First-principles data

[PBE] Ga2Al2GeO8 (C2/m), +1.2% uniaxial strain parallel to [001]: lattice constant a = 12.28 Å, lattice constant b = 2.998 Å, lattice constant c = 9.494 Å, density = 4.590 g/cm³, mean distance to the nearest neighbour = 1.827 Å, shortest distance from O to its first shell of neighbours = 1.768 Å
[PBE] FeCo2Pt (Cm), +1.5% uniaxial strain parallel to [001]: lattice constant a = 8.919 Å, lattice constant b = 5.258 Å, lattice constant c = 6.451 Å, density = 12.15 g/cm³, mean distance to the nearest neighbour = 2.556 Å, shortest distance from Co to its first shell of neighbours = 2.528 Å
[PBE] tetragonal BaNi2As2 (I4/mmm), at 1.5 GPa: lattice constant a = 4.131 Å, lattice constant c = 11.75 Å, density = 6.701 g/cm³, mean distance to the nearest neighbour = 2.573 Å; vs expt.: BaNi2As2 (ThCr2Si2-type tetragonal, I4/mmm) at ambient pressure: a = 4.147, c = 11.619 Å (300 K)
[PBEsol] Co7NiSi8 (R3), -1.5% biaxial strain in the (0001) plane: lattice constant a = 6.115 Å, lattice constant c = 15.43 Å, density = 6.938 g/cm³, mean distance to the nearest neighbour = 2.284 Å, shortest distance from Co to its first shell of neighbours = 2.272 Å, longest distance from Co to its first shell of neighbours = 2.732 Å
[PBE+D3(BJ)] ZrTiS4 (P-3m1): lattice constant a = 3.508 Å, lattice constant c = 11.20 Å, density = 3.722 g/cm³, mean distance to the nearest neighbour = 2.487 Å, shortest distance from Zr to its first shell of neighbours = 2.530 Å, longest distance from Zr to its first shell of neighbours = 2.530 Å
[PBE] Al2PAs (R3m), -1.2% biaxial strain in the (0001) plane: lattice constant a = 3.924 Å, lattice constant c = 19.58 Å, density = 3.050 g/cm³, mean distance to the nearest neighbour = 2.400 Å, shortest distance from As to its first shell of neighbours = 2.435 Å, longest distance from As to its first shell of neighbours = 2.475 Å
[r²SCAN+D3(BJ)] WMo2ReS8 (Pmm2), +2% uniaxial strain along [100]: lattice constant a = 3.228 Å, lattice constant b = 12.24 Å, lattice constant c = 5.479 Å, density = 6.277 g/cm³, mean distance to the nearest neighbour = 2.389 Å, shortest distance from Re to its first shell of neighbours = 2.358 Å
[PBEsol] HfSnS2Se2 (Cm), biaxial ε_∥ = +2.4%, (001) plane: lattice constant a = 13.12 Å, lattice constant b = 7.659 Å, lattice constant c = 7.318 Å, density = 5.710 g/cm³, mean distance to the nearest neighbour = 2.588 Å, shortest distance from S to its first shell of neighbours = 2.485 Å
[PBE] niobium pentoxide (Nb2O5) (Pbam), biaxial ε_∥ = +1.5%, (010) plane: lattice constant a = 5.811 Å, lattice constant b = 12.02 Å, lattice constant c = 3.638 Å, density = 3.474 g/cm³, mean distance to the nearest neighbour = 1.857 Å, shortest distance from Nb to its first shell of neighbours = 1.800 Å; vs expt.: unstrained Nb2O5 (phase not stated): density 4.55 g/cm³
[PBEsol] InGa3N2Sb2 (Cm): lattice constant a = 11.73 Å, lattice constant b = 3.115 Å, lattice constant c = 9.531 Å, density = 6.286 g/cm³, mean distance to the nearest neighbour = 2.176 Å, β of the conventional cell = 115.4 °
[PBE] Ge3Si3N8 (P-6): lattice constant a = 7.886 Å, lattice constant c = 3.015 Å, density = 4.236 g/cm³, mean distance to the nearest neighbour = 1.775 Å, shortest distance from Si to its first shell of neighbours = 1.742 Å, longest distance from Si to its first shell of neighbours = 1.766 Å
[PBE] Co8Si3Ge (Pm), nonmagnetic calculation: lattice constant a = 4.915 Å, lattice constant b = 3.723 Å, lattice constant c = 7.107 Å, density = 8.025 g/cm³, mean distance to the nearest neighbour = 2.318 Å
[PBE] EuCo2Al9 (P6/mmm), +1.5% uniaxial strain along [1-100]: lattice constant a = 7.957 Å, lattice constant c = 3.866 Å, density = 4.056 g/cm³, mean distance to the nearest neighbour = 2.514 Å, shortest distance from Eu to its first shell of neighbours = 3.482 Å, longest distance from Eu to its first shell of neighbours = 3.978 Å; vs expt.: unstrained EuCo2Al9 (P6/mmm): a = 7.865, c = 3.898 Å (293 K, diffraction)
[PBE+D3(BJ)] WMo3S8 (P-6m2), +1.5% uniaxial strain parallel to [11-20]: lattice constant a = 3.153 Å, lattice constant c = 24.11 Å, density = 5.772 g/cm³, mean distance to the nearest neighbour = 2.397 Å, shortest distance from Mo to its first shell of neighbours = 2.395 Å, longest distance from Mo to its first shell of neighbours = 2.408 Å
[PBE] m-hafnium oxide, +0.8% uniaxial strain parallel to [010]: lattice constant a = 5.145 Å, lattice constant b = 5.253 Å, lattice constant c = 5.334 Å, density = 9.834 g/cm³, mean distance to the nearest neighbour = 2.092 Å, shortest distance from Hf to its first shell of neighbours = 2.058 Å; vs expt.: HfO2 (P21/c): a = 5.117, b = 5.175, c = 5.291 Å (on the paper's own axes); unstrained HfO2 (monoclinic, baddeleyite type, P21/c): density 10.108 g/cm³ (298 K, X-ray density)
[PBEsol] TaNbAsP (Imm2), +1.5% uniaxial strain parallel to [100]: lattice constant a = 3.411 Å, lattice constant b = 3.368 Å, lattice constant c = 11.43 Å, density = 9.606 g/cm³, mean distance to the nearest neighbour = 2.548 Å, shortest distance from P to its first shell of neighbours = 2.522 Å
[PBE] InGa2AlP4 (Pm), biaxial ε_∥ = +0.5%, (010) plane: lattice constant a = 6.914 Å, lattice constant b = 3.959 Å, lattice constant c = 6.924 Å, density = 3.764 g/cm³, mean distance to the nearest neighbour = 2.410 Å, shortest distance from Al to its first shell of neighbours = 2.368 Å
[r2SCAN] CuCd4P3 (P-6m2), at a pressure of 1 GPa: lattice constant a = 4.618 Å, lattice constant c = 8.721 Å, density = 6.249 g/cm³, mean distance to the nearest neighbour = 2.611 Å, mean distance from the Cd site to its first shell of neighbours = 2.931 Å
[PBEsol] RuCoSi4 (R-3m): lattice constant a = 3.741 Å, lattice constant c = 20.21 Å, density = 5.537 g/cm³, mean distance to the nearest neighbour = 2.302 Å
[PBE] Ag2Au2TeSe (Amm2): lattice constant a = 8.077 Å, lattice constant b = 4.617 Å, lattice constant c = 8.449 Å, density = 8.604 g/cm³, mean distance to the nearest neighbour = 2.600 Å
[PBE] CrAl4B10 (P6/mmm): lattice constant a = 2.994 Å, lattice constant c = 16.21 Å
[PBE] CdMn3Te4 (P-3m1), in the ferromagnetic phase: lattice constant a = 4.239 Å, lattice constant c = 12.71 Å, density = 6.614 g/cm³, mean distance to the nearest neighbour = 2.893 Å
[PBE] 2H delafossite copper gallium oxide, biaxial ε_∥ = +1.6%, (0001) plane: lattice constant a = 3.070 Å, lattice constant c = 11.49 Å, density = 5.851 g/cm³, mean distance to the nearest neighbour = 1.912 Å, shortest distance from Ga to its first shell of neighbours = 2.037 Å, longest distance from Ga to its first shell of neighbours = 2.037 Å; vs expt.: unstrained CuGaO2 (R-3m): density 6.034 g/cm³ (X-ray)
[PBE] Zr4CN3 (Cmmm): lattice constant a = 6.545 Å, lattice constant b = 9.249 Å, lattice constant c = 3.272 Å, density = 7.025 g/cm³, mean distance to the nearest neighbour = 2.304 Å, shortest distance from N to its first shell of neighbours = 2.312 Å
[PBE] PtFeCo3Ni3 (P4mm): lattice constant a = 3.594 Å, lattice constant c = 7.221 Å, density = 10.75 g/cm³, mean distance to the nearest neighbour = 2.510 Å, shortest distance from Ni to its first shell of neighbours = 2.496 Å, longest distance from Ni to its first shell of neighbours = 2.616 Å
[PBE+U] CsCrNb2O7 (Pmc2_1): lattice constant a = 11.34 Å, lattice constant b = 5.231 Å, lattice constant c = 5.469 Å
[r2SCAN] HfTi3Si4 (Pm), biaxial ε_∥ = +1%, (001) plane: lattice constant a = 5.110 Å, lattice constant b = 3.703 Å, lattice constant c = 6.561 Å, density = 5.811 g/cm³, mean distance to the nearest neighbour = 2.514 Å, shortest distance from Ti to its first shell of neighbours = 2.572 Å
[r2SCAN] SiO2 (Fd-3m): lattice constant a = 7.403 Å, density = 1.968 g/cm³, mean distance to the nearest neighbour = 1.603 Å; vs expt.: a = 7.16 Å (beta cristobalite), density 2.2 g/cm³ (β-cristobalite, high-temperature form)
[PBE+D3(BJ)] Ag2H2PCl (Pm), biaxial ε_∥ = -1%, (100) plane: lattice constant a = 3.791 Å, lattice constant b = 4.541 Å, lattice constant c = 6.152 Å, density = 4.559 g/cm³, mean distance to the nearest neighbour = 1.679 Å, shortest distance from Cl to its first shell of neighbours = 1.414 Å
[PBEsol] SrVBi2 (I4/mmm), biaxial ε_∥ = -1.5%, (001) plane: lattice constant a = 4.478 Å, lattice constant c = 22.80 Å, density = 8.087 g/cm³, mean distance to the nearest neighbour = 3.055 Å, shortest distance from Bi to its first shell of neighbours = 2.805 Å, longest distance from Bi to its first shell of neighbours = 3.477 Å
[PBE] SnGe2Se3 (C2/m), at a pressure of 3 GPa: lattice constant a = 20.92 Å, lattice constant b = 4.025 Å, lattice constant c = 7.008 Å, density = 5.974 g/cm³, mean distance to the nearest neighbour = 2.803 Å, shortest distance from Ge to its first shell of neighbours = 2.777 Å
[PBEsol] aluminum tantalate (AlTaO4) (Cmc2_1), biaxial ε_∥ = +2.25%, (001) plane: lattice constant a = 3.706 Å, lattice constant b = 16.31 Å, lattice constant c = 4.806 Å, density = 6.219 g/cm³, mean distance to the nearest neighbour = 1.850 Å, shortest distance from Al to its first shell of neighbours = 1.814 Å; vs expt.: unstrained AlTaO4 (alumotantite, Pbcn): density 7.47 g/cm³